Computed values

DFT (PBEsol) run on OsP4 (C2221) (remark: doubtful) finished: mean electronic relative permittivity = 18.14, long-wavelength refractive index (mean over directions) = 4.259
SOGGA run on Rb2CaMgAs2 (P-4m2) (remark: doubtful) finished: mean electronic relative permittivity = 6.631, long-wavelength refractive index (mean over directions) = 2.575
DFT (r2SCAN) run on PbHfO3 (R3c) finished: mean electronic relative permittivity = 5.420, long-wavelength refractive index (mean over directions) = 2.328, birefringence (extraordinary less ordinary index) = -0.037
DFT (r2SCAN) run on LaY3O4F4 (I4mm) finished: mean electronic relative permittivity = 3.264, long-wavelength refractive index (mean over directions) = 1.807, birefringence (extraordinary less ordinary index) = -0.120
DFT (r2SCAN) run on moganite (silica) finished: mean electronic relative permittivity = 2.375, long-wavelength refractive index (mean over directions) = 1.541 [experimental value: SiO2 (amorphous, fused quartz): refractive index 1.46 (visible); SiO2 (phase not stated): electronic permittivity 2.3 (square of refractive index)]
DFT (PBEsol) run on sodium iodate (NaIO3) (R3c) finished: mean electronic relative permittivity = 3.951, long-wavelength refractive index (mean over directions) = 1.988, birefringence (extraordinary less ordinary index) = -0.093 [experimental value: NaIO3 (orthorhombic, Pnma): refractive index 1.63 (at 589 nm, middle principal value)]
DFT (PBEsol) run on ordered CsAlSe1.5S0.5 (Pm) finished: mean electronic relative permittivity = 3.633, long-wavelength refractive index (mean over directions) = 1.906
DFT (PBEsol) run on Si2GeO6 (Cc) finished: mean electronic relative permittivity = 2.673, long-wavelength refractive index (mean over directions) = 1.635
DFT (r2SCAN) run on Na4Br3I (I-42m) finished: mean electronic relative permittivity = 2.322, long-wavelength refractive index (mean over directions) = 1.524, birefringence (extraordinary less ordinary index) = 0.000
DFT (PBEsol) run on ordered In0.5Ga0.5P (Cmmm), under 3 GPa (remark: doubtful) finished: mean electronic relative permittivity = 9.979, long-wavelength refractive index (mean over directions) = 3.159
DFT (r2SCAN) run on BaZn2Pb3S6 (C2/m) (remark: doubtful) finished: mean electronic relative permittivity = 8.238, long-wavelength refractive index (mean over directions) = 2.870
PBEsol+D3(BJ)-ATM run on Cu2ScAlCl8 (C2) finished: mean electronic relative permittivity = 3.715, long-wavelength refractive index (mean over directions) = 1.927
DFT (r2SCAN) run on Ca2BiNbO6 (R-3) finished: mean electronic relative permittivity = 5.390, long-wavelength refractive index (mean over directions) = 2.322, birefringence (extraordinary less ordinary index) = -0.017
DFT (PBEsol) run on ordered Hg0.25Mg0.75S0.75Se0.25 (R3m) (remark: doubtful) finished: mean electronic relative permittivity = 5.538, long-wavelength refractive index (mean over directions) = 2.353
DFT (PBEsol) run on Rb6OPo2 (P-3m1) (remark: doubtful) finished: mean electronic relative permittivity = 4.677, long-wavelength refractive index (mean over directions) = 2.163
DFT (PBEsol) run on TlInTeS4 (I-4) (remark: doubtful) finished: mean electronic relative permittivity = 9.640, long-wavelength refractive index (mean over directions) = 3.105
DFT (r2SCAN) run on Ca2MgO3 (Immm) finished: mean electronic relative permittivity = 3.440, long-wavelength refractive index (mean over directions) = 1.855
DFT (r2SCAN) run on K2TeBr4 (I4/mmm), in the K2TeI4 lattice finished: mean electronic relative permittivity = 2.801, long-wavelength refractive index (mean over directions) = 1.674, birefringence (extraordinary less ordinary index) = -0.297
DFT (r2SCAN) run on Mg2BeHgTe4 (P-42m) finished: mean electronic relative permittivity = 7.046, long-wavelength refractive index (mean over directions) = 2.655
DFT (PBEsol) run on SrHgAsH (P3m1) (remark: doubtful) finished: mean electronic relative permittivity = 15.10, long-wavelength refractive index (mean over directions) = 3.885
AM05 run on NaLi2O3 (R32) finished: mean electronic relative permittivity = 2.789, long-wavelength refractive index (mean over directions) = 1.670, birefringence (extraordinary less ordinary index) = 0.272
DFT (PBEsol) run on cubic cadmium telluride, uniaxial strain ∥ [110]: +3% (remark: doubtful) finished: mean electronic relative permittivity = 9.162, mean lattice thermal conductivity at 300 K = 6.287 W/(m K), mean lattice thermal conductivity at 300 K with a single isotope of each element = 6.421 W/(m K), long-wavelength refractive index (mean over directions) = 3.027 [experimental value: unstrained CdTe (F-43m): thermal conductivity 7.5 W/(m K) (300 K), refractive index 2.84 (at 1000 nm, 295 K); unstrained CdTe (zincblende, F-43m): electronic permittivity 7.1 (300 K)]
DFT (r2SCAN) run on InSnF5 (Immm), biaxial ε∥ = -0.75%, (001) plane finished: mean electronic relative permittivity = 2.612, long-wavelength refractive index (mean over directions) = 1.616
r²SCAN+D4 run on 15R-zinc sulfide finished: mean electronic relative permittivity = 5.391, long-wavelength refractive index (mean over directions) = 2.322, birefringence (extraordinary less ordinary index) = 0.019 [experimental value: ZnS (phase not stated): refractive index 2.37 (single value); ZnS (wurtzite, P63mc): size of the birefringence 0.004 (single crystal, at 1400 nm); ZnS (zincblende, F-43m): electronic permittivity 5]
DFT (PBEsol) run on chalcopyrite silver gallium sulfide, biaxial ε∥ = -1.5%, (001) plane (remark: doubtful) finished: mean electronic relative permittivity = 7.655, long-wavelength refractive index (mean over directions) = 2.767 [experimental value: unstrained AgGaS2 (I-42d): electronic permittivity 5.7 (optical reflectivity); unstrained AgGaS2 (chalcopyrite, I-42d): refractive index 2.32]
DFT (LDA) run on Li2CdCl2Br2 (Cmmm), in the Li2MgCl2Br2 lattice finished: mean electronic relative permittivity = 3.717, long-wavelength refractive index (mean over directions) = 1.928
GAM run on La2Y2O4TeSe (Amm2), +2% biaxial strain in the (001) plane finished: mean electronic relative permittivity = 7.050, long-wavelength refractive index (mean over directions) = 2.655
DFT (PBEsol) run on InSeO3F (P2_1/m) finished: mean electronic relative permittivity = 3.424, long-wavelength refractive index (mean over directions) = 1.850
DFT (PBEsol) run on ZnSiSe3 (R-3) (remark: doubtful) finished: mean electronic relative permittivity = 10.24, long-wavelength refractive index (mean over directions) = 3.200
DFT (PBEsol) run on α-PbO2-type tin dioxide (Pbcn), biaxial ε∥ = +2.4%, (001) plane (remark: doubtful) finished: mean electronic relative permittivity = 5.040, long-wavelength refractive index (mean over directions) = 2.245 [experimental value: unstrained SnO2 (cassiterite, P42/mnm): refractive index 1.9968 (at 589 nm, anisotropic crystal); unstrained SnO2 (rutile, P42/mnm): electronic permittivity 4]
DFT (PBEsol) run on ordered Cd0.5Zn0.5S0.75Se0.25 (Cmm2), +3.6% strain along the [010] axis, no transverse cell relaxation (remark: doubtful) finished: mean electronic relative permittivity = 6.733, long-wavelength refractive index (mean over directions) = 2.595
r²SCAN+D3(BJ) run on calcium stannate (CaSnO3) (C2/m) finished: mean electronic relative permittivity = 3.584, long-wavelength refractive index (mean over directions) = 1.893